ordered Ge<sub>0.875</sub>Si<sub>0.125</sub> (#156) was studied in GFN1-xTB (tight binding), where its volume equals 24.0 Å³ per atom.
V6PtPd (P4/mmm) was studied in DFT-r2SCAN, where its density of states within about 0.2 eV of the Fermi level equals 1.194 states/eV per atom.
BaBiNaO6Ti (F-43m, no. 216) (+2% uniaxial strain along [001]) was studied in DFT-HSE06, where its theoretical band gap equals 1.84 eV.
Within PET-OMat-S+D3(BJ) (machine-learned potential), Sn<sub>3</sub>S<sub>5</sub>Se (#156) is found to have a bulk modulus of 37 GPa.
Within PBE+U, IrNiO4 (Cmmm) is found to have a formation energy of -1.19 eV per atom.
ordered Al<sub>0.75</sub>In<sub>0.25</sub>N (#215) (P = 4.5 GPa) was studied in DFT-HSE06, where its theoretical band gap equals 3.87 eV.
Within DFT-r2SCAN, ordered FeS<sub>0.25</sub>Te<sub>0.75</sub> (#99) is found to have a density of states within about 0.2 eV of the Fermi level of 0.666 states/eV per atom, a spin polarisation near the Fermi level of 26.40 % and a largest spin moment on one atom of 2.574 μB.
Experimentally, Cd2ZnSe3 (alloy, P63mc) has a band gap of 1.99 eV (295 K, photoluminescence). Within r²SCANh, Cd<sub>2</sub>ZnSe<sub>3</sub> (#156) is found to have a theoretical band gap of 1.73 eV.
WGeSi (#8) (uniaxial [010] strain of +1%) was studied in rSCAN, where its theoretical band gap equals 0.00 eV.
As measured, unstrained CrO2 (P42/mnm) has a volume of 9.50 Å³/atom (diffraction). rutile-type CrO<sub>2</sub> (uniaxial [001] strain of +1.5%) was studied in DFT-PBEsol, where its volume equals 9.4 Å³ per atom.
Within RPBE, RuNiGe2 (Pmc21) (remark: doubtful) is found to have a density of states within about 0.2 eV of the Fermi level of 0.190 states/eV per atom.
Within DFT (LDA), HfSnO4 (Cmmm) is found to have a density of 8.298 g/cm³, a mean distance to the nearest neighbour of 2.058 Å, a lattice constant a of 6.722 Å, a lattice constant b of 6.773 Å, a lattice constant c of 3.176 Å and a mean distance from the Sn site to its 6 nearest neighbours of 2.062 Å.
Within DFT-r2SCAN, Fe<sub>13</sub>Mn<sub>3</sub> (#123) is found to have a density of states within about 0.4 eV of the Fermi level of 0.981 states/eV per atom, a spin polarisation near the Fermi level of -26.27 % and a largest spin moment on one atom of 3.085 μB.
In<sub>4</sub>LiF<sub>5</sub> (#166) was studied in WC, where its volume equals 15.5 Å³ per atom.
A sheet of PbSe was studied in MACE-MPA-0 (machine-learned potential) (remark: without LO-TO splitting), where its highest zone-center phonon frequency equals 159 cm⁻¹.
TiNbAlC (#187) was studied in RPBE (remark: doubtful: it includes the strain energy of another functional's geometry), where its formation energy equals -0.67 eV per atom.